Calculated properties

Formula, Symmetry, Method, Remark, Result, measured
SiO2, Cc, DFT (r2SCAN), without LO-TO splitting, highest optical phonon frequency at Γ 1209 cm^-1, "SiO2 (rutile (stishovite), P42/mnm): highest zone-centre phonon = 967 cm⁻¹ (Raman scattering)"
W8MgLa4O27, P-3c1, DFT (r2SCAN), -, mean atomic volume 13.2 Å³/atom, -